First-principles data

PBEsol+DMFT run on nickel (Ni) (space group Fm-3m), +1.5% [111] uniaxial strain, lateral dimensions fixed finished: calculated E_gap = 0.0 eV; vs observed: unstrained Ni (Fm-3m): band gap = 0 eV (a metal, no gap)
HSE06 run on Pb4STe3 (space group P4/mmm) finished: calculated E_gap = 0.6 eV
PBEsol run on chromium monosilicide (CrSi) (space group P21/c), -3% [100] uniaxial strain, lateral dimensions fixed finished: calculated E_gap = 0.0 eV; vs observed: unstrained CrSi (P213): band gap = 0 eV (metallic, no gap)
PBEsol+DMFT run on double perovskite Sr2TiMoO6 (space group Fm-3m) finished: calculated E_gap = 0.0 eV
revPBE0 run on C10F8 (space group P21/c), at 1 GPa finished: calculated E_gap = 4.7 eV
HISS run on C18H4F4N4S4 (space group P-1), at 1.5 GPa finished: calculated E_gap = 2.0 eV
LDA run on strontium borophosphate (SrBPO5) (space group P3221), in the BaBPO5 lattice finished: calculated E_gap = 5.0 eV
HSE06 run on NaRhSe2 (space group R-3m) finished: calculated E_gap = 1.7 eV
mBEEF run on C12H12Se4 (space group C2/m), pressure: 4.5 GPa finished: calculated E_gap = 1.6 eV
HSE06 run on In3B2As5 (space group Imm2) finished: calculated E_gap = 0.6 eV
HSE06 run on Pb2CdSnS4 (space group P4mm), under biaxial strain of +1.5% in the (001) plane finished: calculated E_gap = 0.5 eV
PBEsol+DMFT run on Rh4Au2Ni5 (space group P-1) finished: calculated E_gap = 0.0 eV
PBEsol+DMFT run on Ni9Cd3CN2 (space group P-3m1) finished: calculated E_gap = 0.0 eV
HISS run on 1T-Sc2CCl2 (space group P-3m1) finished: calculated E_gap = 2.0 eV
PBEsol run on Ag2AlH5 (space group P4/mmm), in the Na2AlH5 lattice finished: calculated E_gap = 0.0 eV
HSE06 run on Na5InF8 (space group R-3m) finished: calculated E_gap = 6.7 eV
CAM-B3LYP run on SrMg3PbN4 (space group Cm) finished: calculated E_gap = 4.2 eV
HSE06 run on Ba4P2S (space group Fd-3m) finished: calculated E_gap = 1.8 eV
LC-ωPBE run on rhombohedral tetraaluminium tricarbide (space group R-3m), sheared by +2.4% between the [1-100] and [11-20] axes finished: calculated E_gap = 7.1 eV; vs observed: unstrained Al4C3 (R-3m): band gap = 2.3 eV (single crystal, optical absorption)
MS2 run on Ag3In (space group I4/mmm) finished: calculated E_gap = 0.0 eV
DD-RSH-CAM run on K2PdH6 (space group Fm-3m) finished: calculated E_gap = 6.2 eV
HSE06 run on monoclinic SrBiO3 finished: calculated E_gap = 1.4 eV
LDA run on Li4OBr2 (space group I4/mmm), under biaxial strain of +2% in the (110) plane, other dimensions fixed finished: calculated E_gap = 4.2 eV
LDA run on PbMg2Se2Te (space group Immm), +2.25% [001] uniaxial strain, lateral dimensions fixed finished: calculated E_gap = 0.4 eV
HSE06 run on MnPt2Co3 (space group C2/m), +1.5% [010] uniaxial strain, lateral dimensions fixed (remark: doubtful: the cell isn't fully relaxed) finished: calculated E_gap = 0.0 eV
PBEsol run on Ti3VAu2 (space group Cm) finished: calculated E_gap = 0.0 eV
PBEsol run on Co3Ni2 (space group P4/mmm) finished: calculated E_gap = 0.0 eV
rVV10 run on C20H18F2N2O4 (space group P-1) finished: calculated E_gap = 1.2 eV
HSE06 run on Nb4Pt5Pd (space group P4/mmm) finished: calculated E_gap = 0.0 eV
PBEsol run on CuNb13O33 (space group C2/m), under biaxial strain of +1.5% in the (100) plane finished: calculated E_gap = 0.8 eV
TASK run on MnGe2O5 (space group P-1) (remark: not the ground state) finished: calculated E_gap = 2.2 eV
HSE06 run on Ba2Zn2GeSn (space group P-6m2), uniaxially strained by +1.5% along [0001] finished: calculated E_gap = 0.0 eV